Calculated properties

1. AlIn₈ (space group I4/mmm, #139): PET-OMat-S (machine-learned potential) (remark: without LO-TO splitting) highest optical phonon frequency at Γ 116 cm^-1
2. Ga (space group Fm-3m): GGA-PBEsol mean atomic volume 17.7 A^3/atom [experimental value: Ga (Cmcm): volume = 18.68 Å³/atom (257 K, diffraction)]
3. beta-MgMoO4 (space group C2/m), -0.75% biaxial strain in the (001) plane: GGA-PBEsol energy difference ΔE with respect to the unstrained lattice 0.997 meV atom⁻¹, average in-plane stress (tensile positive) -1.301 GPa
4. Al₆CoNi (space group P6̄m2, #187): MACE-MPA-0 (machine-learned potential) mean atomic volume 14.0 A^3/atom
5. As₂CuRb₅ (space group R3̄m, #166): MACE-MPA-0 (machine-learned potential) single-crystal elastic constant C44 1.35 GPa, isotropic Poisson ratio (VRH) 0.361
6. CO₂ (space group Pbcn, #60): rVV10 mean atomic volume 14.2 A^3/atom [experimental value: CO2 (Pa-3): volume = 14.82 Å³/atom (150 K, diffraction)]
7. Co₂PdPt (space group P4/mmm, #123), -1% uniaxial strain along [001]: SevenNet-l3i5 (machine-learned potential) uniaxial stress (tension positive) -1.713 GPa
8. 4H-SZn, -1% uniaxial strain along [1-100]: HSE mean atomic volume 20.0 A^3/atom [experimental value: unstrained SZn (4-layer polytype, P63mc): volume = 19.81 Å³/atom (diffraction)]
9. As₂CsO₇V (space group C2, #5): WC total magnetic moment per atom 0.18 μB per atom
10. C₈H₁₀P₂ (space group P2₁/c, #14), at 1 GPa: r2SCAN+D3(BJ)-ATM (remark: doubtful) electron effective mass m* 1.66 m_0
11. ordered GaP₀.₅As₀.₅ (space group P3̄m1, #164): HSE (remark: doubtful: it includes the strain energy of another functional's geometry) formation energy per atom 0.01 eV atom⁻¹
12. Ir₃Ni₄ (space group C2/m, #12): r²SCAN density of states within about 0.2 eV of the Fermi energy 1.199 states/eV per atom